According to r2SCAN+rVV10, cubic Ag3 Br4 Na1 (#221) has a crystal density of 5.78 g cm⁻³, an energy above the lowest-energy combination of other phases of 5 meV/atom and a cohesive energy Ec of 2.84 eV per atom.
As measured, IrTe2 (C2) has a volume of 23.77 Å³/atom (100 K, diffraction). At the r2SCAN level, pyrite-type IrTe2 shows an atomic volume of 23 A^3/atom.
According to linear response in PBEsol, Tl5Se3 (R-3m) has an electron-phonon coupling strength of 0.57.
At the r2SCAN level, monoclinic F4 Li2 Sn1 (#12) shows a magnetic moment per atom of 0.0 μ_B/atom.
At the LDA level, tetragonal Al1 Na1 S4 Si1 (#82) shows a maximum longitudinal piezoelectric stress coefficient of 0.46 C m⁻², a largest d33 over all crystal orientations of 18.9 pC/N, a largest g33 over all crystal orientations of 217.4 mV m/N, a max. piezoelectric shear coefficient d_shear of 78.4 pC/N, a hydrostatic piezoelectric coefficient dh of 0.0 pC/N and a maximum electromechanical coupling coefficient k_t² of 5.4 %.
At the r2SCAN+rVV10 level, SrRuPH (P4/nmm) shows a lowest zone-center optical phonon frequency of 82 cm-1 and a highest Γ-point phonon frequency without LO–TO splitting of 980 cm-1.
At the r2SCAN+rVV10 with independent particles and r2SCAN+rVV10's gap level, tetragonal Br1 Cs1 O1 Rb2 (#123) shows a high-frequency dielectric constant ε∞ in the independent-particle approximation of 3.10 and a spread of the absorption onset energy E_onset between polarisations of 1.48 eV.
According to HSE06, Au2O3 (Fdd2) has a calculated min. direct gap of 2.85 eV and a calculated band gap in the presence of spin-orbit coupling of 2.52 eV.
According to r2SCAN, for the best-conducting or the mean polarisation, Li3CuZn5 (P-3m1) has an Epl of the lowest plasmon mode (best-conducting or average polarization) of 11.89 eV.
According to r2SCAN, tetragonal Li1 Mn1 Sb1 (#129) has a largest principal effective mass of holes of 1.63 m_0, an energy separation to the next band at the valence band maximum of 0.00 eV, a minimum energy separation to the next conduction band for states near the CBM of 0.00 eV and a minimum splitting between the top two valence bands near the VBM of 0.00 eV.
At the HSE06 level, trigonal Cu1 Li2 Nb1 S4 (#144) shows a calculated band-gap energy of 3.0 eV.
According to G0W0@r2SCAN (with r2SCAN's spin-orbit coupling added), CsLi(NH2)2 (P6222) has a calculated lowest direct G₀W₀ quasiparticle gap including SOC of 5.27 eV and a calculated difference between the direct and fundamental band gaps (G0W0+SOC) of 0.05 eV.
When AlI3 (P21/c) is measured, the volume is 41.17 Å³/atom (diffraction). According to r2SCAN+rVV10, AlI3 (Imm2) has an atomic volume of 40 A^3/atom.
According to r2SCAN+D4, triclinic Hg1 O3 V1 (#2) has a formation energy per atom of -1.9 eV per atom.
According to r2SCAN+rVV10, Sb(SO4)Cl (P-1) has a calculated min. direct gap of 3.83 eV.
At the rev-vdW-DF2 level, rhombohedral Ge1 I1 La1 (#166) shows a formation energy per atom of -1.1 eV per atom.
According to r2SCAN, cubic B6 K1 (#221) has an atomic volume of 11 A^3/atom.
At the r2SCAN level, Li3IBr2 (P-3m1) shows an atomic volume of 23 A^3/atom.
At the r2SCAN+rVV10 level, hexagonal Ba3 O9 Ra1 Ta2 (#176) shows a magnetic moment per atom of 0.0 μ_B/atom.
At the r2SCAN level, trigonal Ni2 Si3 (#164) shows an atomic volume of 12 A^3/atom.
At the PBE level, tetragonal Ni2 Ti1 Zn2 (#139) shows a crystal density of 7.46 g cm⁻³, an energy above the lowest-energy combination of other phases of 13 meV/atom, a cohesive energy Ec of 3.73 eV per atom and a Fermi-level density of states of 0.33 per eV per atom.
Measurements on Ba2 S3 Zn1 (Pnma) find a band gap of 3.18 eV (powder, optical absorption spectrum). At the HSE06 level, orthorhombic Ba2 S3 Zn1 (#62) shows a calculated min. direct gap of 2.95 eV.
According to PBE, rhombohedral Nb6 V7 (#166) has a formation energy per atom of 0.0 eV per atom.
According to DD-r2SCANH with spin-orbit coupling, monoclinic Ag1 Br1 F4 (#12) has a calculated band-gap energy of 5.0 eV.
According to r2SCAN+D4, Ga3AsSe2 (P3m1) has an atomic volume of 24 A^3/atom.
At the r2SCAN level, LiPS4 (C2/m) shows a magnetic moment per atom of 0.0 μ_B/atom.
According to r2SCAN+rVV10, orthorhombic Cs2 Ge1 O3 (#63) has a formation energy per atom of -1.9 eV per atom.
At the r2SCAN level, trigonal Ca1 Mn1 P2 Zn1 (#156) shows a calculated band-gap energy of 0.7 eV.
At the RPBE against the same mixture level, AgAl (P213) (compare: mixture) shows an E_RPBE(compound) − E_RPBE(competing-phase mixture) of 40 meV/atom.
According to r2SCAN, for the best-conducting or the mean polarisation, SrAgO2 (P4/mmm) has a photon energy at which the interband ε2 reaches 1 for the best-conducting or the mean polarization of 2.16 eV and an Epl of the lowest plasmon mode (best-conducting or average polarization) of 2.33 eV.
At the HSE06 level, trigonal Hf1 K2 Se3 (#162) shows a calculated min. direct gap of 2.85 eV.
According to r2SCAN, CuAsTe (Pnma) has a formation energy per atom of -0.1 eV per atom.